Computed values

hexagonal WSTe (space group P-6m2), +1% [1-100] uniaxial strain; PBE+D3(BJ); unit-cell edge length a: 3.330 Å; c lattice constant: 12.93 Å; density: 9.250 g/cm^3; average nearest-neighbor distance ⟨dNN⟩: 2.569 Å; distance from tellurium to the closest atom in its first coordination shell: 2.696 Å; longest center-to-vertex distance in the Te coordination polyhedron: 2.702 Å
PdAuSn8 (space group C222), -1.5% biaxial strain in the (001) plane; r²SCAN; unit-cell edge length a: 6.402 Å; lattice parameter b: 11.51 Å; c lattice constant: 6.604 Å; density: 8.550 g/cm^3; average nearest-neighbor distance ⟨dNN⟩: 2.805 Å; distance from palladium to the closest atom in its first coordination shell: 2.789 Å
α-BiB3O6 (space group C2), -2.4% uniaxial strain along [001]; GGA-PBEsol; unit-cell edge length a: 7.099 Å; c lattice constant: 6.406 Å; density: 4.976 g/cm^3; average nearest-neighbor distance ⟨dNN⟩: 1.451 Å; distance from bismuth to the closest atom in its first coordination shell: 2.132 Å; longest center-to-vertex distance in the Bi coordination polyhedron: 2.595 Å; vs observed: BiB3O6 (C2): a = 7.12, b = 4.995, c = 6.508 Å (four-circle X-ray diffraction, on the paper's own axes); unstrained BiB3O6 (C2): density = 4.9 g/cm³
trigonal HfSeS (space group P-3m1), under biaxial strain of -1.5% in the (0001) plane; PBE+D3(BJ); unit-cell edge length a: 3.608 Å; c lattice constant: 23.85 Å; density: 7.153 g/cm^3; average nearest-neighbor distance ⟨dNN⟩: 2.595 Å; distance from selenium to the closest atom in its first coordination shell: 2.647 Å; longest center-to-vertex distance in the Se coordination polyhedron: 2.649 Å
tetragonal WGe2 (space group I4/mmm); GGA-PBEsol; unit-cell edge length a: 3.306 Å; c lattice constant: 8.195 Å; density: 12.20 g/cm^3; average nearest-neighbor distance ⟨dNN⟩: 2.677 Å; distance from germanium to the closest atom in its first coordination shell: 2.669 Å; longest center-to-vertex distance in the Ge coordination polyhedron: 2.763 Å; vs observed: a = 3.32, c = 8.192 Å (powder, diffraction), density = 12.1 g/cm³ (MoSi2 type, X-ray density, Ge-rich limit of homogeneity range, X-ray powder diffraction)
rhombohedral LaScO3 (space group R-3c), pressure: 6 GPa; LDA; unit-cell edge length a: 5.650 Å; c lattice constant: 13.38 Å; density: 6.242 g/cm^3; average nearest-neighbor distance ⟨dNN⟩: 2.096 Å; distance from lanthanum to the closest atom in its first coordination shell: 2.319 Å; longest center-to-vertex distance in the La coordination polyhedron: 2.319 Å; vs observed: LaScO3 (perovskite, Pnma) at ambient pressure: density = 5.786 g/cm³ (from unit-cell volume)
rhombohedral Mg2GeSiO6 (space group R3), under biaxial strain of -1.2% in the (0001) plane; GGA-PBEsol; unit-cell edge length a: 4.802 Å; c lattice constant: 13.72 Å; density: 4.460 g/cm^3; average nearest-neighbor distance ⟨dNN⟩: 1.842 Å; distance from silicon to the closest atom in its first coordination shell: 1.766 Å; longest center-to-vertex distance in the Si coordination polyhedron: 1.837 Å
ZrMo2O8, sheet; GGA-PBEsol; unit-cell edge length a: 5.886 Å; average nearest-neighbor distance ⟨dNN⟩: 1.781 Å; vertical distance between the top and bottom atoms: 6.925 Å; distance from molybdenum to the closest atom in its first coordination shell: 1.685 Å; longest center-to-vertex distance in the Mo coordination polyhedron: 1.797 Å
orthorhombic W5Mo (space group Cmmm); GGA-PBE; unit-cell edge length a: 3.180 Å; lattice parameter b: 4.512 Å; c lattice constant: 13.45 Å; density: 17.47 g/cm^3; average nearest-neighbor distance ⟨dNN⟩: 2.747 Å; distance from molybdenum to the closest atom in its first coordination shell: 2.742 Å
orthorhombic Tm2CrPtGe2 (space group Pmmn); GGA-PBE; unit-cell edge length a: 4.283 Å; lattice parameter b: 13.97 Å; c lattice constant: 7.705 Å
tetragonal Sr2Co2SnO7 (space group P-42_1m); PBE+U; unit-cell edge length a: 8.351 Å; c lattice constant: 5.461 Å
PdNb2S3Se3 (space group Cm), -1.6% uniaxial strain along [010]; PBE+D3(BJ); unit-cell edge length a: 12.04 Å; lattice parameter b: 3.227 Å; c lattice constant: 10.10 Å; density: 5.876 g/cm^3; average nearest-neighbor distance ⟨dNN⟩: 2.458 Å; distance from selenium to the closest atom in its first coordination shell: 2.455 Å
rhombohedral Ni2Cu3Al2 (space group R3m), under biaxial strain of -3% in the (0001) plane; GGA-PBEsol; unit-cell edge length a: 2.549 Å; c lattice constant: 42.62 Å; density: 7.520 g/cm^3; average nearest-neighbor distance ⟨dNN⟩: 2.468 Å; distance from aluminum to the closest atom in its first coordination shell: 2.433 Å; longest center-to-vertex distance in the Al coordination polyhedron: 2.570 Å
Bi2SbSe3 (space group P3m1), +1% biaxial strain in the (0001) plane; PBE+D3(BJ); unit-cell edge length a: 4.223 Å; c lattice constant: 22.20 Å; density: 7.523 g/cm^3; average nearest-neighbor distance ⟨dNN⟩: 2.918 Å; distance from bismuth to the closest atom in its first coordination shell: 2.880 Å; longest center-to-vertex distance in the Bi coordination polyhedron: 3.080 Å
trigonal Se (space group P3_121); PBE+D3(BJ); unit-cell edge length a: 4.060 Å; c lattice constant: 5.136 Å; density: 5.367 g/cm^3; average nearest-neighbor distance ⟨dNN⟩: 2.445 Å; minimum nearest-neighbour distance for Se: 2.445 Å; vs observed: a = 4.364, c = 4.959 Å (hexagonal, 299 K, X-ray diffraction), density = 4.792 g/cm³ (hexagonal-rhombohedral, 293 K)
orthorhombic Mg2ZrO4 (space group Imma), +3% [010] uniaxial strain; GGA-PBEsol; unit-cell edge length a: 6.039 Å; lattice parameter b: 6.496 Å; c lattice constant: 8.505 Å; density: 4.058 g/cm^3; average nearest-neighbor distance ⟨dNN⟩: 2.044 Å; distance from oxygen to the closest atom in its first coordination shell: 2.014 Å